compound  space group  theory  result  measured
BiFeO₃  R3̄, #148  r2SCAN+U  incompressibility 35 GPa  BiFeO3 (R3c): bulk modulus 100 GPa (powder, synchrotron XRD in a diamond anvil cell at room temperature)
RbNiO₃  P6₃/mmc, #194  DFT-r2SCAN  formation energy -1.0 eV per atom  -
Ta₂Ni₉Zn  I4/mmm, #139  DFT-r2SCAN  atomic volume 12 Å3/atom  -
CrHf2CN2  P-3m1  DFT-r2SCAN  incompressibility 257 GPa  -
EuAlF5  C2/c  r2SCAN+U, with Eu²⁺ and U = 5 eV  position of the lowest unoccupied 4f level (r2SCAN+U) 15.0 eV; highest filled 4f level in r2SCAN+U 4.3 eV  -
Li2IrSi3  P63/mmc  DFT-PBE  D_calc 5.60 g/cc; ΔE vs. competing phases -72 meV/atom; E_coh 4.52 eV per atom; electronic density of states at the Fermi level N(E_F) 0.27 per eV per atom  -
La₂H₅  I4₁/amd, #141  DFT-HSE06  calculated energy band gap 0.0 eV  -
Cs₂KSb  Fm3̄m, #225  DFT-HSE06  calculated energy band gap 0.9 eV  -
K₂PtBr₆  P2₁/c, #14  r2SCAN+rVV10  magnetic moment 0.0 μB per atom  -
Li5Ba3Ga  P-62m  r2SCAN+rVV10  D_calc 2.77 g/cc; E_coh 2.00 eV per atom; electronic density of states at the Fermi level N(E_F) 0.82 per eV per atom  -
SiH3Br  P21/c  r2SCAN+D4  D_calc 2.13 g/cc; ΔE vs. competing phases -10 meV/atom  -
Fe7O10  Cm  r2SCAN+U  calculated energy band gap 0.6 eV  -
ZnPt(CN)₄  P4₂/mcm, #132  DFT-r2SCAN  formation energy 0.1 eV per atom  -
Cs₂BiGaI₆  Fm3̄m, #225  DFT-r2SCAN  formation energy -1.0 eV per atom  -
ThCo₂Be₂  I4/mmm, #139  DFT-PBE  atomic volume 14 Å3/atom  -
Nd₃Mg₁₃  R3m, #160  DFT-PBE  shear elastic modulus 12 GPa; E 31 GPa  -
Ni2FeO6  P-31m  r2SCAN+U  max. atomic moment 1.91 μB; saturation magnetisation μ_0M_s 0.00 T; FM stabilisation energy against the most favourable competing order -2.2 meV per magnetic atom  -
Li₉MoTc₇O₃₂  Amm2, #38  DFT-r2SCAN  Bader charge on O -0.92 e  -
Ra₂TiMoO₆  I4/mmm, #139  r2SCAN+U  shear elastic modulus 96 GPa; E 241 GPa  -
BaCr(CO3)2  I4/m  r2SCAN+U  magnetic moment 0.0 μB per atom  -
CeScPaO₆  Imm2, #44  r2SCAN+U  incompressibility 208 GPa  -
Co₃Pt  I4/mmm, #139  DFT-r2SCAN  formation energy -0.1 eV per atom  -
LuSbO4  C2/c  r2SCAN+rVV10  calculated minimum direct energy gap 3.03 eV  -
ThSn₂  Cmcm, #63  DFT-r2SCAN  magnetic moment 0.0 μB per atom  -